{"formula": "La3SbAs2", "sg": "No. 71", "xc": "PBEsol", "computed bandgap [eV]": 0.00}
{"formula": "Bi2Te3", "sg": "No. 12", "xc": "DD-r²SCANH", "computed bandgap [eV]": 0.85, "observed": "Bi2Te3 (rhombohedral tetradymite, R-3m): band gap = 0.17 eV"}
{"formula": "LaH2I", "sg": "No. 166", "xc": "HSE06+D3(BJ)", "computed bandgap [eV]": 3.03}
{"formula": "Hf4InAl", "sg": "P-6m2", "xc": "HSE06", "computed bandgap [eV]": 0.00}
{"formula": "Sc4In3N7", "sg": "No. 160", "xc": "HSE06", "computed bandgap [eV]": 1.86}
{"formula": "Al4AsBi3", "sg": "No. 25", "xc": "HISS", "computed bandgap [eV]": 0.78}
{"formula": "AgIn5Se8", "sg": "No. 111", "xc": "M05-2X", "computed bandgap [eV]": 3.62, "observed": "band gap = 1.1 eV (polycrystal, UV-vis absorption edge)"}
{"formula": "rock-salt ZnO", "sg": "Fm-3m", "case": "-0.5% uniaxial strain along [001]", "xc": "r²SCAN50", "computed bandgap [eV]": 6.64, "observed": "unstrained ZnO (phase not stated): band gap = 3.4 eV (Zn-excess phosphor)"}
{"formula": "SrZnGaN", "sg": "No. 129", "xc": "HSE06", "computed bandgap [eV]": 0.00}
{"formula": "scheelite-type ZrSiO4", "case": "+0.8% isotropic strain within the (001) plane", "xc": "DD-PBE0", "computed bandgap [eV]": 6.60, "observed": "unstrained ZrSiO4 (phase not stated): band gap = 6.5 eV (approximate)"}
{"formula": "fluorite-type PtGa2", "sg": "No. 225", "case": "+1% uniaxial strain parallel to [001]", "xc": "PBEsol", "computed bandgap [eV]": 0.00, "observed": "unstrained PtGa2 (CaF2 type, Fm-3m): band gap = 0 eV (a metal, no gap)"}
{"formula": "Y2IrRh", "sg": "No. 225", "xc": "HSE06", "computed bandgap [eV]": 0.00}
{"formula": "Ga5P3Sb2", "sg": "No. 119", "case": "with the lattice vectors of In5P3Sb2", "xc": "PBEsol", "computed bandgap [eV]": 0.00}
{"formula": "Ni3Zn", "sg": "Pm-3m", "xc": "LDA (VWN)", "computed bandgap [eV]": 0.00}
{"formula": "K3HCl2", "sg": "P-3m1", "case": "-0.75% uniaxial strain along [11-20]", "xc": "r2SCAN", "computed bandgap [eV]": 4.15}
{"formula": "Ti4Pt4In2BiSb", "sg": "No. 82", "case": "+4.5% uniaxial strain parallel to [110]", "xc": "r2SCAN", "computed bandgap [eV]": 0.75}